First-principles data

Compound, Symmetry, Case, Method, Computed width of the largest electronic gap close to EF [eV], Computed gap between the highest occupied and lowest unoccupied levels [eV], experimental value
hexagonal InO₃Y, P6₃cm, "point defect Ti_In, substitution level 1/6", r2SCAN+rVV10, 2.804, 0.000, "undoped InO3Y (P63cm): band gap 3.8 eV (powder, diffuse reflectance edge)"